Computed values

- PdSeS in #198: SevenNet-0 (machine-learned potential) volume 18.7 Å³ per atom
- WGeSi in #129: PET-MAD-S 1.6 (machine-learned potential) bulk modulus 187 GPa
- CsCdBr3 in P63/mmc, (10-10) surface, 6.6 Å film: revTPSS calculated smallest direct gap 3.550 eV [observed: bulk CsCdBr3 (P63/mmc): optical gap 4.1 eV (experimental value quoted from earlier work)]
- MoNiSi in #216: BLYP net moment 0.44 μB per atom
- zinc-blende CdS in F-43m, (110) surface, 18.6 Å film: HSE06@PBE ionization potential 6.64 eV [observed: CdS (phase not stated): ionisation energy 6.7 eV (single crystal, (110) face, 1x1 surface)]
- Mg$_3$ZnS$_4$ in #215: PET-OMat-S (machine-learned potential) energy of mixing from ZnS and MgS in the F-43m structure 9.737 meV/atom
- MgSi in #2, Pb substituting for Mg ($\mathrm{Pb_{Mg}}$) (site 2 of 3), sublattice concentration 1/18: PBE density of states within about 0.4 eV of the Fermi level 0.271 states/eV per atom
- Cs2ReCl6 in Fm-3m, neutral Re vacancy, 36-atom cell: r²SCAN mean outward shift of the defect site's first shell of neighbours 0.648 Å, largest shift of a host atom 0.648 Å